HSEsol predicts that the (11-20) surface of MgSc2N [P63/mmc] (8.0 Å film) has a calculated VBM–CBM gap of 0.00 eV. DFT-PBEsol predicts that Zr8Cr2FePt [C222, No. 21] has an average volume per atom of 18.9 A^3/atom. DFT-HSE06 predicts that Cs5KBi2 [P-6m2] has a calculated largest gap near EF of 0.234 eV and a calculated E_LUMO − E_HOMO of 0.234 eV. OFR2 gives neutral Mg_Zn in MgLa4Zn [P4/mmm, No. 123] (24-atom cell, from the pure elements) (remark: doubtful: it includes the strain energy of another functional's geometry) a formation energy of 0.43 eV. DFT-PBEsol gives ScZrTaO6 [P4_2nm, No. 102] a directionally averaged hole effective mass (harmonic mean) of 2.048 m_0, a shear modulus (VRH average) of 96.38 GPa, a Young's modulus E in the Hill approximation of 250.7 GPa, a c11 of 260.7 GPa and a c12 of 183.2 GPa. MS-B86bl predicts that a 2D form of In2SeS [P6_3mc, No. 186] (4 layers) has a calculated minimum direct energy gap of 1.209 eV. DFT-r2SCAN predicts that SrPt4P6 [C2/c] has an a of 8.298 Å, a b-axis lattice constant of 8.017 Å and a unit-cell edge length c of 11.50 Å. In the lab, SrPt4P6 (C2/c) shows a = 8.252 Å (X-ray diffraction, on the paper's own axes). DFT-r2SCAN predicts that LaYCu2 [Fm-3m, No. 225] has an average volume per atom of 22.6 A^3/atom. HSE06+D3(BJ) gives a 2D form of ZrTi2SnSe8 [C2/m, No. 12] (2 layers) a WF of 6.00 eV. DFT-PBEsol gives In_Zn in La5Zn2Sn [I4/mcm, No. 140] (1 in 8) an energy of substitution of -0.55 eV. DFT-r2SCAN gives Sc6Al2O [Fm-3m, No. 225] an a of 8.828 Å, a calculated density of 3.279 g/cm^3, a mean NN distance of 2.395 Å and a shortest interatomic distance of 2.187 Å. DFT-PBEsol predicts that the (110) facet of ZrPtPdIn [F-43m, No. 216] (6.9 Å film) has a surface energy of 1.46 J m-2.